DFT-r2SCAN predicts that Pa2GaAs in #63 has a calculated band gap of 0.00 eV. r2SCAN+rVV10 predicts that the (110) surface plane of Re3Se4F in #12 has a surface energy of 0.34 J/m2. DFT-r2SCAN predicts that WFeSi2 in #129 has a largest atomic moment of 2.14 μB, a magnetisation of 0.00 T, a size of the spin polarisation at Fermi level of 0.00 % and a lead of parallel spins over the best other order of -15 meV per magnetic atom. r2SCAN+rVV10 gives In2SnO4 in C2/c an energy of formation of -1.73 eV/atom. DFT-r2SCAN predicts that AuGaHfO3 in #15 has an energy of formation of -2.41 eV/atom. PBEsol+DMFT at 600 K with a fixed double counting, paramagnetic predicts that CaCoN in P42/mmc (double counting: fixed, bands: pbesol, kelvin: 600) has a paramagnet's gap by DMFT of 0.0 eV, a mass enhancement by DMFT of 4.27, an electronic heat capacity coefficient γ by DMFT, per formula unit of 31.6 mJ/(mol K²), a paramagnet's largest lasting local moment along one axis by DMFT of 1.25 μB and a largest instantaneous local moment along one axis by DMFT of 1.71 μB. DFT-r2SCAN predicts that ilmenite sodium bismuthate has a volume of 14.3 Å³/atom. In the lab, it shows a volume of 14.30 Å³/atom (diffraction). the RPA on two polymorphs predicts that vanadyl arsenate (VO(AsO4)) in #62 has a correction by the RPA to the energy above the start of 0.0 meV per atom and an energy above the start by the RPA of 0.0 meV per atom. r2SCAN+rVV10 gives Ba2HfTiS6 in #14 a volume of 23.2 Å³/atom. r2SCAN+U gives LuCr2Mo5O12 in #1 a bulk modulus of 198 GPa. r2SCAN+rVV10 gives In3Te4Br in Cc a density of 5.34 g/cm³, an energy above competing phases of 11 meV/atom and a cohesive energy of 2.94 eV/atom. DFT-r2SCAN predicts that Li4O in #164 has an energy of formation of -1.18 eV/atom. DFT-r2SCAN predicts that CuWO3 in #8 has a volume of 13.5 Å³/atom. r2SCAN+rVV10 gives K2ZnTe2 in #72 a calculated band gap of 2.33 eV. When it is measured, the band gap is 3.0 eV (powder, optical). r2SCAN+rVV10 gives VBSeS3 in #12 a volume of 18.4 Å³/atom. DFT-r2SCAN predicts that the (10-1) surface plane of Mg3MoN4 in #13 has a surface energy of 1.01 J/m2.